First-principles data

## CeLaZn4 (Imm2), -1.5% biaxial strain in the (001) plane
PBEsol results
lattice parameter a: 4.481 Å
lattice constant b: 7.217 Å
c lattice constant: 7.544 Å
calculated density: 7.358 g/cc
average nearest-neighbour interatomic distance: 2.738 Å
shortest La nearest-neighbour distance: 3.069 Å

## AlGaLi<sub>2</sub>Ge<sub>2</sub> (R3m)
PBE results
lattice parameter a: 4.274 Å
c lattice constant: 20.91 Å
calculated density: 3.852 g/cc
average nearest-neighbour interatomic distance: 2.609 Å
shortest Al nearest-neighbour distance: 2.605 Å
distance from Al to its farthest first-shell neighbor: 2.610 Å

## Mg2SSe (P-4m2)
PBE results
lattice parameter a: 4.132 Å
c lattice constant: 5.835 Å
calculated density: 2.661 g/cc
average nearest-neighbour interatomic distance: 2.508 Å
shortest Se nearest-neighbour distance: 2.575 Å
distance from Se to its farthest first-shell neighbor: 2.575 Å

## Ga<sub>2</sub>FeTe<sub>4</sub> (P-42m)
PBEsol results
remark: not the ground state
lattice parameter a: 5.852 Å
c lattice constant: 5.955 Å
calculated density: 5.745 g/cc
average nearest-neighbour interatomic distance: 2.582 Å

## polar orthorhombic ZrO<sub>2</sub>, under biaxial strain of -1% in the (001) plane
PBEsol results
lattice parameter a: 5.204 Å
lattice constant b: 5.000 Å
c lattice constant: 5.105 Å
calculated density: 6.162 g/cc
average nearest-neighbour interatomic distance: 2.058 Å
shortest O nearest-neighbour distance: 2.026 Å
expt.: ZrO2 (Pca21): a = 5.26, b = 5.068, c = 5.077 Å (diffraction, on the paper's own axes); unstrained ZrO2 (baddeleyite, P21/c): density = 5.7 g/cm³ (specific gravity)

## Ni<sub>9</sub>LaGe<sub>4</sub> (I4/mcm)
PBE results
lattice parameter a: 7.988 Å
c lattice constant: 11.77 Å

## W<sub>4</sub>S<sub>7</sub>Te (Cm), +0.8% uniaxial strain parallel to [100]
PBE+D3(BJ) results
lattice parameter a: 11.14 Å
lattice constant b: 6.374 Å
c lattice constant: 6.523 Å
calculated density: 8.115 g/cc
average nearest-neighbour interatomic distance: 2.433 Å
shortest Te nearest-neighbour distance: 2.706 Å

## Au<sub>2</sub>PTe<sub>3</sub>I<sub>2</sub> (Pm), under biaxial strain of +2% in the (001) plane
PBE results
lattice parameter a: 4.675 Å
lattice constant b: 4.149 Å
c lattice constant: 12.84 Å
calculated density: 7.080 g/cc
average nearest-neighbour interatomic distance: 2.823 Å
shortest Te nearest-neighbour distance: 2.548 Å

## GaInPAs (P-4m2)
PBE results
lattice parameter a: 4.127 Å
c lattice constant: 11.75 Å
calculated density: 4.822 g/cc
average nearest-neighbour interatomic distance: 2.502 Å
shortest Ga nearest-neighbour distance: 2.445 Å
distance from Ga to its farthest first-shell neighbor: 2.493 Å

## HfTi2NiSi4 (Pm), at 20 GPa
PBEsol results
lattice parameter a: 4.916 Å
lattice constant b: 3.832 Å
c lattice constant: 5.685 Å
calculated density: 7.116 g/cc
average nearest-neighbour interatomic distance: 2.396 Å
shortest Ti nearest-neighbour distance: 2.491 Å

## hexagonal Li3P (P63/mmc)
PBE results
lattice parameter a: 4.246 Å
c lattice constant: 7.584 Å
calculated density: 1.453 g/cc
average nearest-neighbour interatomic distance: 2.485 Å
shortest Li nearest-neighbour distance: 2.451 Å
distance from Li to its farthest first-shell neighbor: 2.762 Å
expt.: a = 4.273 Å (Na3As type), density = 1.43 g/cm³ (Na3As type, 298 K)

## antifluorite K<sub>2</sub>O, -0.8% uniaxial strain parallel to [111]
PBEsol results
lattice parameter a: 6.343 Å
calculated density: 2.452 g/cc
average nearest-neighbour interatomic distance: 2.729 Å
shortest O nearest-neighbour distance: 2.729 Å
distance from O to its farthest first-shell neighbor: 2.753 Å
average lateral strain: 0.297 %
expt.: unstrained K2O (CaF2 type, Fm-3m): density = 2.32 g/cm³; unstrained K2O (antifluorite, Fm-3m): a = 6.449 Å

## IrTe<sub>2</sub> (P-3m1), under biaxial strain of +1.5% in the (11-20) plane
r2SCAN+D3(BJ) results
lattice parameter a: 3.971 Å
c lattice constant: 5.490 Å
calculated density: 10.05 g/cc
average nearest-neighbour interatomic distance: 2.657 Å
shortest Te nearest-neighbour distance: 2.657 Å
distance from Te to its farthest first-shell neighbor: 2.658 Å
expt.: unstrained IrTe2 (P-3m1): density = 10.3 g/cm³ (X-ray density); unstrained IrTe2 (shuangfengite, P-3m1): a = 3.933, c = 5.39 Å

## GeO2 (Pccn), +1.5% biaxial strain in the (001) plane
r2SCAN results
lattice parameter a: 5.046 Å
lattice constant b: 8.904 Å
c lattice constant: 8.651 Å
calculated density: 3.576 g/cc
average nearest-neighbour interatomic distance: 1.732 Å
shortest Ge nearest-neighbour distance: 1.720 Å
expt.: unstrained GeO2 (amorphous): density = 3600 kg/m³

## ZrHfSe<sub>4</sub> (R-3m), under biaxial strain of +1% in the (0001) plane
PBEsol results
lattice parameter a: 5.004 Å
c lattice constant: 17.74 Å
calculated density: 7.584 g/cc
average nearest-neighbour interatomic distance: 2.656 Å
shortest Hf nearest-neighbour distance: 2.637 Å
distance from Hf to its farthest first-shell neighbor: 2.903 Å

## AlInN<sub>2</sub> (P3m1)
PBE results
lattice parameter a: 3.341 Å
c lattice constant: 16.44 Å
calculated density: 5.321 g/cc
average nearest-neighbour interatomic distance: 1.982 Å
shortest Al nearest-neighbour distance: 1.884 Å
distance from Al to its farthest first-shell neighbor: 2.007 Å

## TaW2Mo (Pmmm)
PBEsol results
lattice parameter a: 3.176 Å
lattice constant b: 4.476 Å
c lattice constant: 4.505 Å
calculated density: 16.71 g/cc
average nearest-neighbour interatomic distance: 2.744 Å

## AlNiZr (P-62m), under biaxial strain of -4.5% in the (0001) plane
PBEsol results
lattice parameter a: 6.507 Å
c lattice constant: 3.786 Å
calculated density: 6.346 g/cc
average nearest-neighbour interatomic distance: 2.559 Å
shortest Ni nearest-neighbour distance: 2.475 Å
distance from Ni to its farthest first-shell neighbor: 2.723 Å
expt.: unstrained AlNiZr (P-62m): a = 6.915 Å (X-ray diffraction)

## h-BN (P6<sub>3</sub>/mmc), under biaxial strain of +2.4% in the (0001) plane
rVV10 results
lattice parameter a: 2.580 Å
c lattice constant: 6.682 Å
calculated density: 2.140 g/cc
average nearest-neighbour interatomic distance: 1.489 Å
shortest B nearest-neighbour distance: 1.489 Å
distance from B to its farthest first-shell neighbor: 1.489 Å
expt.: unstrained BN (hexagonal (B12), P63/mmc): a = 2.51, c = 6.7 Å; unstrained BN (hexagonal, P63/mmc): density = 2.2 g/cm³

## InAl2N3 (Cm), +2% biaxial strain in the (010) plane
PBEsol results
lattice parameter a: 17.27 Å
lattice constant b: 3.192 Å
c lattice constant: 5.383 Å
calculated density: 4.719 g/cc
average nearest-neighbour interatomic distance: 1.943 Å
shortest N nearest-neighbour distance: 1.861 Å

## Ni<sub>2</sub>AsO<sub>5</sub> (I4<sub>1</sub>/amd)
PBE+U results
lattice parameter a: 5.569 Å
c lattice constant: 12.26 Å

## ReMoS<sub>4</sub>, 2D form
LDA results
lattice parameter a: 3.065 Å
lattice constant b: 5.427 Å
average nearest-neighbour interatomic distance: 2.373 Å
distance between the outermost atomic planes: 3.294 Å

## Rb2K3Cl5 (C2/m), -1.2% biaxial strain in the (010) plane
PBEsol results
lattice parameter a: 15.90 Å
lattice constant b: 5.395 Å
c lattice constant: 6.507 Å
calculated density: 2.879 g/cc
average nearest-neighbour interatomic distance: 3.204 Å
shortest Rb nearest-neighbour distance: 3.239 Å

## Be<sub>3</sub>HgCdSe<sub>5</sub> (Imm2), -2.4% uniaxial strain parallel to [100]
PBE results
lattice parameter a: 3.780 Å
lattice constant b: 3.878 Å
c lattice constant: 29.40 Å
calculated density: 5.663 g/cc
average nearest-neighbour interatomic distance: 2.343 Å
shortest Hg nearest-neighbour distance: 2.667 Å

## SnGe<sub>5</sub>N<sub>8</sub> (R-3m), under biaxial strain of -0.8% in the (11-20) plane
r2SCAN results
lattice parameter a: 5.872 Å
c lattice constant: 14.48 Å
calculated density: 6.802 g/cc
average nearest-neighbour interatomic distance: 1.932 Å
shortest Ge nearest-neighbour distance: 1.878 Å
distance from Ge to its farthest first-shell neighbor: 2.033 Å

## 1T-RhTe<sub>2</sub> (P-3m1)
PBE results
lattice parameter a: 3.958 Å
c lattice constant: 5.471 Å
calculated density: 8.013 g/cc
average nearest-neighbour interatomic distance: 2.667 Å
expt.: a = 3.92, c = 5.41 Å (CdI2 type, high-temperature form), density = 8.26 g/cm³ (X-ray density)

## K<sub>5</sub>RbCl<sub>6</sub> (C2/m), under biaxial strain of +0.75% in the (100) plane
PBEsol results
lattice parameter a: 7.668 Å
lattice constant b: 13.46 Å
c lattice constant: 7.772 Å
calculated density: 2.171 g/cc
average nearest-neighbour interatomic distance: 3.118 Å
shortest Cl nearest-neighbour distance: 3.093 Å

## δ-SnAu
PBE results
lattice parameter a: 4.408 Å
c lattice constant: 5.655 Å
calculated density: 11.02 g/cc
average nearest-neighbour interatomic distance: 2.869 Å
expt.: a = 4.323, c = 5.523 Å (NiAs (B8) type, powder, X-ray diffraction), density = 11.74 g/cm³ (δ, NiAs type)

## WNbSSe<sub>3</sub> (P3m1), under biaxial strain of +3% in the (0001) plane
PBE+D3(BJ) results
lattice parameter a: 3.418 Å
c lattice constant: 12.33 Å
calculated density: 7.263 g/cc
average nearest-neighbour interatomic distance: 2.540 Å
shortest S nearest-neighbour distance: 2.473 Å
distance from S to its farthest first-shell neighbor: 2.473 Å

## GeSbSe (Pnna), +0.75% biaxial strain in the (001) plane
PBE+D3(BJ) results
lattice parameter a: 5.418 Å
lattice constant b: 10.87 Å
c lattice constant: 11.79 Å
calculated density: 5.232 g/cc
average nearest-neighbour interatomic distance: 2.494 Å
shortest Se nearest-neighbour distance: 2.401 Å

## WNbSe<sub>4</sub> (P-3m1)
r2SCAN+D3(BJ) results
lattice parameter a: 3.375 Å
c lattice constant: 25.88 Å
calculated density: 7.708 g/cc
average nearest-neighbour interatomic distance: 2.562 Å
shortest Nb nearest-neighbour distance: 2.579 Å
distance from Nb to its farthest first-shell neighbor: 2.580 Å

## AlGa<sub>2</sub>BN<sub>4</sub> (Pm), under biaxial strain of -3% in the (001) plane
PBEsol results
lattice parameter a: 4.143 Å
lattice constant b: 2.901 Å
c lattice constant: 6.123 Å
calculated density: 5.263 g/cc
average nearest-neighbour interatomic distance: 1.731 Å
shortest N nearest-neighbour distance: 1.569 Å